Crystal; Space group; System; experiment; Functional; Remark; Mean atomic volume [Å3/atom]
B2 ZrRu; #221; -; volume 17.21 Å³/atom (diffraction); SCAN; -; 17
MgZn2O3; #8; ordered Cm structure with 39% unlike-atom pairs; -; DFT-LDA; -; 11
Pd2HgFeO4; #12; -; -; DFT-LDA; -; 12
ordered Ga0.75Al0.25N; #115; -; -; PET-OMAD-S (machine-learned potential); -; 11
Ba2BiTaO6; #148; -; -; DFT (PBE); -; 16
alpha-cristobalite-like carbon dioxide; -; under uniaxial strain of +0.5% in the [001] direction; unstrained CO2 (Pa-3): volume 14.82 Å³/atom (150 K, diffraction); PET-OMAD-S+D3(BJ) (machine-learned potential); -; 7
high-temperature clinoenstatite (magnesium metasilicate); #15; ε_biax = +1.5% in the (001) plane; unstrained MgSiO3 (Pbca): volume 10.39 Å³/atom (diffraction); PET-MAD-S 1.6 (machine-learned potential); -; 11
Hf2NiZn3; P63/mmc; -; -; DFT (PBE); -; 16
Na3ScAs2; Cmmm; at 8 GPa; -; PET-MAD-S 1.6 (machine-learned potential); doubtful: it relaxed to a cell whose proportions differ from the given one's by over 8%; 24
Pb2ZrHfO6; P4/mmm; at 3 GPa; -; DFT (PBE); -; 14
rock salt lead monoselenide; #225; under uniaxial strain of +2% in the [110] direction; unstrained PbSe (Fm-3m): volume 28.67 Å³/atom (298 K, diffraction); DFT-LDA; -; 27
FeCo3PtNi3; #115; -; -; PET-OMat-S (machine-learned potential); -; 12
BaPbSn2O6; #38; ε_biax = -1.5% in the (100) plane; -; DFT (PBEsol); -; 14
cadmium(II) telluride; -; ε_biax = +1% in the (111) plane; unstrained CdTe (F-43m): volume 34.01 Å³/atom (diffraction); CHGNet 0.3.0+D3(BJ) (machine-learned potential); -; 35
InGa4AlSb6; #156; -; -; PET-MAD-S 1.6 (machine-learned potential); -; 30
Sr2BiNbO6; #123; -; -; DFT (PBE); -; 16
GeHfO4; #11; -; GeHfO4 (I41/a): volume 10.34 Å³/atom (diffraction); DFT (PBEsol); -; 18
TaW2N3; #187; ε_biax = -1% in the (0001) plane; -; DFT (PBE); -; 10
GaAl2P3; #156; ε_biax = -1.5% in the (11-20) plane; -; GFN1-xTB (tight binding); -; 21
TiRuTe; #216; -; -; rSCAN; -; 19
rutile germanium(IV) oxide; #136; ε_biax = +2% in the (100) plane; unstrained GeO2 (P42/mnm): volume 9.23 Å³/atom (diffraction); rigid-ion Morse (force field); -; 10
cubic perovskite lanthanum titanium trioxide; -; ε_biax = +1.2% in the (001) plane; unstrained LaTiO3 (Pm-3m): volume 12.05 Å³/atom (diffraction); DFT (PBEsol); -; 12
Pb2MgMoO6; #87; -; -; PET-OMat-S (machine-learned potential); -; 13
ordered Cs0.5Rb1.5Se3; #8; ε_biax = -3% in the (001) plane; -; MACE-MPA-0 (machine-learned potential); doubtful: it relaxed to a cell whose proportions differ from the given one's by over 8%; 37